Computed values

Task: estimate the DFT (r2SCAN) result for PtSn4 (Ccce) (+1.5% biaxial strain in the (001) plane, other dimensions held) (remark: doubtful).
Answer: energy relative to the unstrained cell 5.206 meV/atom

Q: What does revPBE give for Y3Sc4N7 (Cm) (remark: doubtful: it includes the strain energy of another functional's geometry)?
A: The energy relative to the C2/m order with 48% unlike pairs is 2.583 meV/atom.

Q: What does PBE0@PBE give for a two-dimensional (2D) nanosheet of Ge2CO2 (under an in-plane biaxial strain of +1.5%)?
A: The ionization energy is 8.82 eV.

Task: estimate the PBE+D3(BJ) result for trigonal WNbSe2S2 (P3m1).
Answer: calculated band gap 0.00 eV

Q: What does revPBE+D3(BJ) give for Cu2InGaO4 (P2/m) (-1% uniaxial strain along [100])?
A: The energy relative to the unstrained cell is 0.625 meV/atom and the uniaxial stress, positive in tension is -1.598 GPa.

Task: estimate the PBE+SOC result for NaCl-type YAs.
Answer: density of states within about 0.2 eV of the Fermi level 0.111 states/eV per atom

Q: What does PET-OMat-S (machine-learned potential) give for a two-dimensional (2D) nanosheet of ordered W0.5Mo0.5Se2 (under an in-plane biaxial strain of +0.8%)?
A: The energy relative to the unstrained cell is 1.614 meV/atom and the mean in-plane stress, positive in tension is 1.001 N/m.

Task: estimate the hybrid DFT (HSE06) result for monoclinic ordered GeS0.25Se0.5Te0.25 (Pm) (under uniaxial strain of +1.5% in the [001] direction).
Answer: calculated smallest direct gap 1.107 eV

Q: What does DFT (r2SCAN) give for SrNaIn2 (Fm-3m) (remark: without LO-TO splitting)?
A: The highest zone-center phonon frequency is 149 cm-1.

Task: estimate the RPBE result for CoNi2Si6 (Immm) (+0.75% biaxial strain in the (001) plane).
Answer: density of states at the Fermi level 0.149 states/eV per atom

Q: What does DFT (LDA) give for orthorhombic Sn2FeMn5 (Amm2)?
A: The net magnetic moment is 2.19 μB/atom.

Q: What does PBEsol+D3 give for trigonal ordered CdS0.5Se0.5 (P3m1)?
A: The volume is 26.1 Å³/atom.

Task: estimate the DFT (PBEsol) result for theta-TaN (P-6m2) (+3.6% uniaxial strain along [0001]).
Answer: lowest optical phonon at the zone centre (negative if imaginary) 490.5 cm⁻¹

Q: What does RPBE give for tetragonal MnSrSbF (P4/nmm) (under uniaxial strain of +3% in the [001] direction)?
A: The largest spin moment on one atom is 3.499 μB.

Task: estimate the HSEsol result for w-AlN.
Answer: calculated band gap 5.32 eV
When it is measured, the band gap is 6.2 eV (wurtzite, 300 K, direct).

Q: What does SevenNet-l3i5 (machine-learned potential) give for tetragonal MnSnBa2O6 (P4/mmm) (remark: not the ground state)?
A: The shear modulus (Hill average) is 84.47 GPa, the Young's modulus (Hill average) is 207.7 GPa, the elastic constant C11 is 246.0 GPa, the elastic constant C12 is 64.36 GPa, the elastic constant C13 is 74.06 GPa and the elastic constant C33 is 234.6 GPa.

Q: What does DFT (LDA) give for tetragonal Al2SbBi (P-4m2)?
A: The density is 5.381 g/cm³, the mean distance to the nearest neighbour is 2.669 Å, the lattice constant a is 4.378 Å, the lattice constant c is 6.194 Å and the mean distance from the Al site to its 4 nearest neighbours is 2.682 Å.

Task: estimate the LAK result for tetragonal Ni3Co2Si10 (I4/mmm).
Answer: density of states within about 0.4 eV of the Fermi level 0.156 states/eV per atom

Task: estimate the EAM (force field) result for orthorhombic CuNi3Co4 (Pmmm) (under uniaxial strain of +1.5% in the [010] direction).
Answer: energy relative to the unstrained cell 0.853 meV/atom and uniaxial stress, positive in tension 1.676 GPa

Q: What does DFT (PBE) give for orthorhombic W2NbSi6 (C222) (remark: doubtful: it includes the strain energy of another functional's geometry)?
A: The formation energy is -0.36 eV/atom.

Task: estimate the HSE06@PBE result for rhombohedral In2O3 (R3m).
Answer: calculated band gap 1.97 eV
In experiments on In2O3 (cubic, Ia-3), the band gap is 2.6 eV (indirect, forbidden).

Q: What does DFT (PBE) give for tetragonal ordered Hf0.5Zr0.5GeO4 (I-4) (biaxially strained by +1% in the (001) plane)?
A: The calculated smallest direct gap is 3.856 eV.

Task: estimate the PET-MAD-S 1.6+D3(BJ) (machine-learned potential) result for Te (P3121).
Answer: bulk modulus 22 GPa
Experiment gives it a bulk modulus of 19.4 GPa (trigonal chain structure, high-pressure x-ray diffraction).

Q: What does DFT (r2SCAN) give for orthorhombic ordered Cu2Sb0.25As0.75 (Amm2) (biaxially strained by -1% in the (010) plane)?
A: The volume is 14.4 Å³/atom.